{"compound": "AlB2-type tantalum diboride", "method": "rMS-RPBEl", "mean atomic volume [Å^3/atom]": 9.2, "experiment": "volume = 8.81 Å³/atom (diffraction)"}
{"compound": "VMoAlGe3", "space_group": "Cm", "method": "r2SCAN", "mean atomic volume [Å^3/atom]": 14.8}
{"compound": "ScGaAlN3", "space_group": "P3m1", "method": "LDA", "mean atomic volume [Å^3/atom]": 9.4}
{"compound": "PbMn2S6", "space_group": "P-31m", "method": "HSE06", "remark": "not the ground state", "mean atomic volume [Å^3/atom]": 20.7}
{"compound": "Sr2CoPd3Al4", "space_group": "P-4m2", "method": "r2SCAN", "remark": "doubtful", "mean atomic volume [Å^3/atom]": 19.8}
{"compound": "Nb6V", "space_group": "R-3", "method": "PBEsol", "mean atomic volume [Å^3/atom]": 16.9}
{"compound": "MoNbS4", "space_group": "Pmma", "method": "rVV10", "mean atomic volume [Å^3/atom]": 19.3}
{"compound": "Ba4AsS3", "space_group": "Pm-3m", "method": "PBEsol", "mean atomic volume [Å^3/atom]": 32.6}
{"compound": "CdCo3V4O12", "space_group": "Im-3", "method": "PET-OMat-S (machine-learned potential)", "mean atomic volume [Å^3/atom]": 10.3}
{"compound": "WNi7", "space_group": "P-6m2", "method": "HSE06", "mean atomic volume [Å^3/atom]": 11.0}
{"compound": "ZrTi3Si3Ge", "space_group": "Pm", "method": "r2SCAN", "mean atomic volume [Å^3/atom]": 15.8}
{"compound": "ZrRuSi", "space_group": "P4/nmm", "method": "LDA", "mean atomic volume [Å^3/atom]": 16.3, "experiment": "ZrRuSi (P-62m): volume = 15.78 Å³/atom (diffraction)"}